Simulation summary

- rhombohedral InGaCuO$_{4}$ in R3m, No. 160: DFT-PBE electronic DOS in a window of about ±0.2 eV centered on the Fermi energy 0.304 states/eV per atom, spin polarisation near the Fermi level -88.51 %, maximum local spin moment 0.617 μ_B
- Mg2GeSnN4 in Pc, +2% biaxial strain in the (001) plane: MACE-MPA-0 (machine-learned potential) energy difference ΔE with respect to the unstrained lattice 7.454 meV atom⁻¹, mean in-plane normal stress in the tension-positive convention 4.455 GPa
- orthorhombic CoPtNi$_{2}$ in Pmmm, No. 47: SevenNet-l3i5 (machine-learned potential) enthalpy of formation 0.0 eV/atom
- hexagonal GaBP$_{2}$ in P$\bar{6}$m2, No. 187: rVV10 bulk modulus B 50 GPa
- cubic Pd$_{3}$Au in Pm$\bar{3}$m, No. 221, on the lattice of Ag3Au: PET-OMAD-S (machine-learned potential) (remark: without LO-TO splitting) ω$_{max}$(Γ) 164 1/cm
- orthorhombic Mn$_{2}$Fe$_{2}$N in Cmmm, No. 65, -0.75% uniaxial strain along [001]: DFT-PBEsol atomic volume 10 Å3/atom
- monoclinic ordered NbAs$_{0.25}$P$_{0.75}$ in C2, No. 5: DFT-PBE atomic volume 16 Å3/atom
- HfSeTe, 2D slab, +2.4% biaxial strain in its plane: DFT-PBE lowest q = 0 optical phonon frequency ν$_{opt}$ (minus sign if imaginary) 71.55 1/cm
- hexagonal ordered LiTa$_{0.5}$Nb$_{0.5}$PCl in P$\bar{6}$m2, No. 187: PW91 electronic DOS in a window of about ±0.4 eV centered on the Fermi energy 0.562 states/eV per atom
- ZrWO4 in P4/mmm: DFT-PBEsol enthalpy of formation -2.5 eV/atom
- hexagonal GaS in P$\bar{6}$m2, No. 187: PBE+D3(BJ) (remark: without LO-TO splitting) ω$_{max}$(Γ) 360 1/cm; vs measured: GaS (β, P63/mmc): highest zone-centre phonon 360.7 cm⁻¹ (298 K, A1g mode, Raman)
- orthorhombic ordered Si$_{0.1}$Ge$_{0.9}$ in Imm2, No. 44: DFT (LDA) (remark: doubtful: the gap is so narrow that the bands may be inverted) conduction-band effective mass 0.11 mₑ
- Co2PCl in P3m1: PET-OMat-S (machine-learned potential) atomic volume 15 Å3/atom
- CsK in Pm-3m, -2% biaxial strain in the (001) plane: WC electronic DOS in a window of about ±0.2 eV centered on the Fermi energy 0.982 states/eV per atom, Fermi velocity averaged over the Fermi surface 4.391 10⁵ m/s, energy difference ΔE with respect to the unstrained lattice -0.224 meV atom⁻¹, mean in-plane normal stress in the tension-positive convention 0.001 GPa
- Cd4ZnO5 in I4/mmm: MACE-MPA-0 (machine-learned potential) bulk modulus B 126 GPa
- B2 FeAl, +0.8% biaxial strain in the (001) plane: DFT-PBEsol calculated energy gap 0.0 eV; vs measured: unstrained FeAl (Pm-3m): band gap 0 eV (metallic, no gap)
- WMoO6 in Cmm2, +3% uniaxial strain along [001]: DFT-r2SCAN a-axis length 10.63 Å, cell parameter along the b axis 10.65 Å, lattice parameter c 4.030 Å, density 5.472 g/cm3, mean nearest-neighbor separation 1.773 Å, shortest Mo–X distance (X in the first shell) 1.714 Å
- monoclinic Ga$_{3}$Al$_{3}$NP$_{5}$ in Cm, No. 8, +2% uniaxial strain along [010]: PBE0@PBE calculated min. direct gap 1.318 eV
- trigonal Tl$_{2}$InBi$_{3}$ in P$\bar{3}$m1, No. 164: DFT-PBE electronic DOS in a window of about ±0.2 eV centered on the Fermi energy 0.537 states/eV per atom
- cubic AlB$_{3}$P$_{4}$ in P$\bar{4}$3m, No. 215: GFN1-xTB (tight binding) atomic volume 14 Å3/atom
- TiTaAl2 in P4/mmm: BLYP atomic volume 17 Å3/atom
- orthorhombic ordered Pb$_{2}$Hf$_{0.5}$Zr$_{0.5}$SnO$_{6}$ in Amm2, No. 38, +1% biaxial strain in the (100) plane: DFT-PBEsol atomic volume 14 Å3/atom
- AsBrZn2 in R3m, no. 160, +2.25% strain applied along the [11-20] axis: DFT (LDA) a-axis length 4.036 Å, lattice parameter c 19.80 Å, density 5.011 g/cm3, mean nearest-neighbor separation 2.390 Å, shortest Zn–X distance (X in the first shell) 2.312 Å, longest Zn bond length in the first coordination shell 2.358 Å
- rhombohedral ordered Ge$_{1.5}$Si$_{1.5}$N$_{4}$ in R3, No. 146: HSE06@PBE calculated energy gap 4.3 eV
- monoclinic MgMnOTe in Pm, No. 6: DFT-r2SCAN electronic DOS in a window of about ±0.4 eV centered on the Fermi energy 0.256 states/eV per atom, spin polarisation near the Fermi level 9.22 %, maximum local spin moment 4.131 μ_B
- rhombohedral GeSi$_{13}$ in R3m, No. 160: DFT-PBE a-axis length 3.880 Å, lattice parameter c 66.50 Å, density 2.516 g/cm3, mean nearest-neighbor separation 2.370 Å, shortest Ge–X distance (X in the first shell) 2.392 Å, longest Ge bond length in the first coordination shell 2.423 Å
- hexagonal InTe in P6$_{3}$/mmc, No. 194: DFT-HSE06 calculated min. direct gap 0.850 eV; vs measured: InTe (P63/mmc): band gap 1.8 eV (film, 2 layers, scanning tunnelling spectroscopy)
- PtSeS in P3m1, +3% biaxial strain in the (0001) plane: rSCAN electronic DOS in a window of about ±0.2 eV centered on the Fermi energy 0.138 states/eV per atom
- orthorhombic ordered Ta$_{0.5}$Nb$_{0.5}$ in Cmmm, No. 65: DFT-PBEsol atomic volume 18 Å3/atom
- wurtzite SiGe in P63mc, at 4 GPa: DFT (LDA) enthalpy referenced to the sphalerite-type structure 10.73 meV atom⁻¹
- hexagonal LiBeSb in P6$_{3}$mc, No. 186: GW (G0W0@PBE) calculated energy gap 1.3 eV
- hexagonal AgHgN in P$\bar{6}$m2, No. 187: SevenNet-l3i5 (machine-learned potential) (remark: doubtful: the cell is unstable against strain in DFT) shear modulus (VRH average) 15.96 GPa, modulus of elasticity (Hill average) 44.61 GPa, C$_{11}$ 92.35 GPa, C$_{12}$ 72.11 GPa, C$_{13}$ 42.13 GPa, C$_{33}$ 159.7 GPa